compound  space group  system  method  result  observed
FeNiSSe  Pmm2, #25  -  rev-vdW-DF2  lattice constant a 3.674 angstrom; b-axis length 3.688 angstrom; lattice parameter c 5.089 angstrom; mass per unit volume 5.432 g/cm^3; mean nearest-neighbour (NN) spacing 2.242 angstrom; shortest Fe nearest-neighbour distance 2.206 angstrom  -
In$_4$P$_2$AsSb  P$\bar{4}$2m, #111  -  r2SCAN meta-GGA  lattice constant a 6.115 angstrom; lattice parameter c 6.128 angstrom; mass per unit volume 5.203 g/cm^3; mean nearest-neighbour (NN) spacing 2.623 angstrom  -
tetragonal PbCdH4  P4/mmm  P = 4 GPa  DFT (PBE)  lattice constant a 3.680 angstrom; lattice parameter c 5.274 angstrom; mass per unit volume 7.526 g/cm^3; mean nearest-neighbour (NN) spacing 2.228 angstrom; shortest H nearest-neighbour distance 2.210 angstrom; largest H–ligand distance in the first coordination shell 2.824 angstrom  -
K$_2$CoSe$_2$  Ibam, #72  treated as non-magnetic  DFT (PBEsol)  lattice constant a 6.837 angstrom; b-axis length 12.90 angstrom; lattice parameter c 6.047 angstrom; mass per unit volume 3.676 g/cm^3; mean nearest-neighbour (NN) spacing 2.693 angstrom  -
IrCo$_3$Si$_4$  R3, #146  -  DFT (PBE)  lattice constant a 6.403 angstrom; lattice parameter c 7.862 angstrom; mass per unit volume 8.590 g/cm^3; mean nearest-neighbour (NN) spacing 2.345 angstrom  -
Bi$_3$SbTe$_6$  R3m, #160  -  PBE+D3(BJ)  lattice constant a 4.358 angstrom; lattice parameter c 60.32 angstrom; mass per unit volume 7.603 g/cm^3; mean nearest-neighbour (NN) spacing 3.084 angstrom  -
BaCuSnO$_4$  I4mm, #107  pressurized to 8 GPa  DFT (PBEsol)  lattice constant a 3.763 angstrom; lattice parameter c 12.69 angstrom; mass per unit volume 7.087 g/cm^3; mean nearest-neighbour (NN) spacing 2.075 angstrom; ⟨d$_{NN}$⟩ (Sn site, 4-fold coordination) 2.110 angstrom  -
YTlOSe  Pmm2, #25  +1.6% equibiaxial strain in (010)  DFT (PBE)  lattice constant a 3.869 angstrom; b-axis length 4.562 angstrom; lattice parameter c 6.808 angstrom; mass per unit volume 5.365 g/cm^3; mean nearest-neighbour (NN) spacing 2.519 angstrom; shortest Tl nearest-neighbour distance 2.999 angstrom  -
Cs3Mn2VO6  P-1  -  PBE+U  lattice constant a 6.980 angstrom; b-axis length 8.495 angstrom; lattice parameter c 8.747 angstrom  -
Cs$_2$MnSnTe$_4$  Fddd, #70  uniaxial [010] strain of +2.4%  DFT (PBE)  lattice constant a 6.780 angstrom; b-axis length 16.22 angstrom; lattice parameter c 26.01 angstrom; mass per unit volume 4.411 g/cm^3; mean nearest-neighbour (NN) spacing 3.078 angstrom; shortest Cs nearest-neighbour distance 3.982 angstrom  Cs2MnSnTe4 (Fddd): a = 6.819, b = 15.063, c = 25.967 Å (diffraction, on the paper's own axes)
Cs$_2$AuMnCl$_6$  P$\bar{3}$m1, #164  -  DFT (PBE)  lattice constant a 7.406 angstrom; lattice parameter c 6.374 angstrom; mass per unit volume 4.005 g/cm^3; mean nearest-neighbour (NN) spacing 2.757 angstrom; shortest Au nearest-neighbour distance 2.679 angstrom; largest Au–ligand distance in the first coordination shell 2.679 angstrom  -
Sn$_3$Si$_7$C$_2$  P3m1, #156  pressurized to 6 GPa  DFT (PBEsol)  lattice constant a 3.810 angstrom; lattice parameter c 18.61 angstrom; mass per unit volume 4.094 g/cm^3; mean nearest-neighbour (NN) spacing 2.211 angstrom; shortest Sn nearest-neighbour distance 2.097 angstrom; largest Sn–ligand distance in the first coordination shell 2.526 angstrom  -
Ga$_7$P$_4$As$_3$  R3, #146  +0.5% equibiaxial strain in (0001)  DFT (PBEsol)  lattice constant a 10.40 angstrom; lattice parameter c 9.556 angstrom; mass per unit volume 4.658 g/cm^3; mean nearest-neighbour (NN) spacing 2.380 angstrom; shortest P nearest-neighbour distance 2.362 angstrom; largest P–ligand distance in the first coordination shell 2.383 angstrom  -
Ga$_3$Al$_3$As$_5$Sb  P3m1, #156  -1% equibiaxial strain in (0001)  DFT (PBEsol)  lattice constant a 4.023 angstrom; lattice parameter c 20.00 angstrom; mass per unit volume 4.658 g/cm^3; mean nearest-neighbour (NN) spacing 2.462 angstrom; shortest Al nearest-neighbour distance 2.459 angstrom; largest Al–ligand distance in the first coordination shell 2.461 angstrom  -
cubic cerium dioxide  -  -  DFT (PBE)  lattice constant a 5.470 angstrom; mass per unit volume 6.984 g/cm^3; mean nearest-neighbour (NN) spacing 2.369 angstrom  a = 5.407 Å (298 K, diffraction), density 7132 kg/m³ (296 K)
C15 ZrZn$_2$  Fd$\bar{3}$m, #227  -  DFT (PBE)  lattice constant a 7.401 angstrom; mass per unit volume 7.273 g/cm^3; mean nearest-neighbour (NN) spacing 2.767 angstrom  a = 7.396 Å (MgCu2 (C15) type, at 35 at.% Zr), density 7.16 g/cm³ (cubic)